DFT results

According to HSE06, CsTa(BO3)2 (R-3m) has an atomic volume of 14.6 Å³/atom. When CsTa(BO3)2 (Pmn21) is measured, the volume is 14.41 Å³/atom (diffraction).
At the r2SCAN+rVV10 level, CaLaRu<sub>4</sub>Si<sub>4</sub> (P4/mmm) shows an atomic volume of 17.2 Å³/atom.
At the r2SCAN+rVV10 level, SiHBr (C2/m) shows an atomic volume of 21.5 Å³/atom.
At the r2SCAN+rVV10 level, Nd<sub>3</sub>ZrSb<sub>5</sub> (P6<sub>3</sub>/mcm) shows an atomic volume of 27.3 Å³/atom.
According to r²SCAN, BaIn<sub>2</sub>Al<sub>2</sub> (I4/mmm) has an atomic volume of 26.7 Å³/atom.
According to r²SCAN, Na<sub>3</sub>Sc<sub>7</sub>S<sub>12</sub> (P2/m) has an atomic volume of 20.7 Å³/atom.
At the r2SCAN+rVV10 level, Ag<sub>2</sub>InS<sub>2</sub>I (Cmc2<sub>1</sub>) shows an atomic volume of 26.1 Å³/atom.
At the r2SCAN+rVV10 level, Zn<sub>2</sub>AsPSe<sub>6</sub> (R3) shows an atomic volume of 23.3 Å³/atom.
According to HSE06, Mg<sub>2</sub>Si (Fm-3m) has an atomic volume of 21.2 Å³/atom. Measurements on it find a volume of 21.22 Å³/atom (diffraction).
At the r²SCAN level, KIn<sub>2</sub> (P6/mmm) shows an atomic volume of 31.8 Å³/atom.
At the r2SCAN+rVV10 level, CdGaAlTe<sub>4</sub> (I-4) shows an atomic volume of 32.0 Å³/atom.
According to r2SCAN+D4, Ti<sub>3</sub>Te<sub>2</sub> (I4/mmm) has an atomic volume of 22.3 Å³/atom.